Computed values

Pt (Fm-3m)
functional: vdW-DF-cx
bulk modulus: 278 GPa
experimental value: bulk modulus 276.4 GPa (300 K, isothermal, reduced from shock-wave data)

monoclinic Fe2IrNi (P2/m)
functional: DFT-LDA
remark: not the ground state
density of states within about 0.2 eV of the Fermi level: 1.408 states/eV per atom
mean Fermi velocity: 2.527 10⁵ m/s
spin polarisation near the Fermi level: 10.31 %
largest spin moment on one atom: 2.213 μB

Ca2FeMoBi4 (P-4m2), at 6 GPa
functional: DFT (PBE)
lattice constant a: 4.324 Å
lattice constant c: 10.26 Å
density: 9.239 g/cm³
mean distance to the nearest neighbour: 2.948 Å

tetragonal CsReS4 (I41/amd)
functional: SevenNet-0 (machine-learned potential)
formation energy: -0.5 eV per atom

CoNi3Si8 (Cmmm), +6.75% shear strain between [100] and [001]
functional: GFN1-xTB (tight binding)
energy relative to the unstrained cell: 1.844 meV/atom
shear stress: 0.631 GPa

rhombohedral AlInGa2O6 (R3)
functional: DFT (PBEsol)
bulk modulus: 202 GPa

tetragonal HfVO4 (I41md)
functional: DFT (PBEsol)
volume: 11 Å³ per atom

HfGeO4 (I41/a)
functional: DFT (PBE)
volume: 11 Å³ per atom
experimental value: volume 10.34 Å³/atom (diffraction)

hexagonal barium cobaltate, +1% biaxial strain in the (0001) plane
functional: PBE+rVV10L
net magnetic moment: 0.2 μB per atom

cubic perovskite strontium titanium trioxide
functional: DFT (PBE)
volume: 12 Å³ per atom
experimental value: volume 11.91 Å³/atom (diffraction)

cubic Cs2AgBiF6 (Fm-3m)
functional: PET-OMAD-S (machine-learned potential)
lowest optical phonon at the zone centre (negative if imaginary): -41.84 cm⁻¹

rhombohedral ScAlN2 (R-3m)
functional: DFT (PBEsol)
bulk modulus: 233 GPa

monoclinic Sc3InAlN5 (Cm), +2.4% biaxial strain in the (100) plane
functional: DFT (PBE)
hole mass (harmonic mean over directions): 0.605 m_e
energy relative to the unstrained cell: 15.34 meV/atom
mean in-plane stress, positive in tension: 8.816 GPa

monoclinic SnGeO2 (Cm)
functional: SevenNet-0 (machine-learned potential)
remark: doubtful: it includes the strain energy of another functional's geometry
formation energy: -1.1 eV per atom

α-lithium aluminium oxide, +2% biaxial strain in the (0001) plane
functional: DFT (PBE)
theoretical smallest direct gap: 5.767 eV

rhombohedral Fe3SnSi (R3m)
functional: PET-OMat-S (machine-learned potential)
formation energy: -0.1 eV per atom